Calculations on Mo with SCAN yield a volume per atom of 15.5 Å3/atom. As measured, it has a volume of 15.59 Å³/atom (diffraction).
With DFT-PBEsol, we obtain for Ni₂SnBi (space group P3̄m1) (2 + 2 superlattice) a volume per atom of 17.7 Å3/atom.
With DFT (r2SCAN), we obtain for cubic BaTiO₃ a volume per atom of 12.8 Å3/atom. When it is measured, the volume is 13.61 Å³/atom (diffraction).
With DFT-PBE, we obtain for PbSnSSe (space group Pmm2) a volume per atom of 28.3 Å3/atom.
Calculations on ordered WS₁.₅Se₀.₅ (space group P3m1) with GFN1-xTB (tight binding) yield a volume per atom of 17.4 Å3/atom.
Calculations on Ta4MoWCo2 (space group P4/nmm) (2 + 2 superlattice) with EAM (force field) yield a volume per atom of 15.9 Å3/atom.
With DFT-PBEsol, we obtain for SnSb (space group P6/mmm) (2 + 2 superlattice) a volume per atom of 27.4 Å3/atom. Experiment gives SnSb (Fm-3m) a volume of 28.79 Å³/atom (diffraction).
With DFT (r2SCAN), we obtain for Hf₂TiSnC₂O₂ (space group Pm) (2 + 2 superlattice) a volume per atom of 13.4 Å3/atom.
Calculations on TiWAl₄ (space group F4̄3m) with MACE-MPA-0 (machine-learned potential) yield a volume per atom of 15.1 Å3/atom.
Calculations on rutile TiO2 (space group P42/mnm) with rigid-ion Morse (force field) yield a volume per atom of 10.5 Å3/atom. In experiments on TiO2 (P42/mnm), the volume is 10.41 Å³/atom (diffraction).
Calculations on LaBiTe2F2 (space group P3m1) (1 + 1 superlattice) with DFT-PBEsol yield a volume per atom of 26.6 Å3/atom.
With DFT-PBE, we obtain for NaLiTaNbO₆ (space group R3) (1 + 1 superlattice) a volume per atom of 11.7 Å3/atom.
Calculations on SbAsS2I2 (space group Pmc21) (2 + 2 superlattice) with rev-vdW-DF2 yield a volume per atom of 28.5 Å3/atom.
With DFT (r2SCAN), we obtain for rhombohedral BiAlO3 (space group R3c) a volume per atom of 11.0 Å3/atom.
Calculations on Ag₂InSn (space group P2/m) (1 + 1 superlattice) with PBE+D3(BJ) yield a volume per atom of 20.8 Å3/atom.
With Stillinger-Weber (force field), we obtain for ZnCdSeTe (space group Pmm2) (1 + 1 superlattice) a volume per atom of 28.0 Å3/atom.
With TPSS, we obtain for ordered Cd₀.₂₅Mg₀.₇₅S (space group Cm) a volume per atom of 23.7 Å3/atom.
With DFT-PBE, we obtain for Cd₂ZnSe₂Te (space group Imm2) a volume per atom of 29.7 Å3/atom.
With DFT (r2SCAN), we obtain for ordered PdGe₀.₅Si₀.₅ (space group Pmc2₁) a volume per atom of 15.5 Å3/atom.
Calculations on CoNiSi₄ (space group P4/nmm) (2 + 2 superlattice) with SevenNet-0 (machine-learned potential) yield a volume per atom of 13.1 Å3/atom.
With SevenNet-0 (machine-learned potential), we obtain for MgCuO₂ (space group P6̄m2) a volume per atom of 11.3 Å3/atom.
With SevenNet-0 (machine-learned potential), we obtain for TaSbNb₂C₂S₂ (space group Pmm2) (1 + 1 superlattice) (remark: doubtful: it relaxed to a cell whose proportions differ from the given one's by over 8%) a volume per atom of 16.5 Å3/atom.
With MEAM (force field), we obtain for Ni₄Co (space group I4/m) a volume per atom of 11.0 Å3/atom.
Calculations on AgAu (space group P3m1) (4 + 4 superlattice) with DFT-PBEsol yield a volume per atom of 16.8 Å3/atom.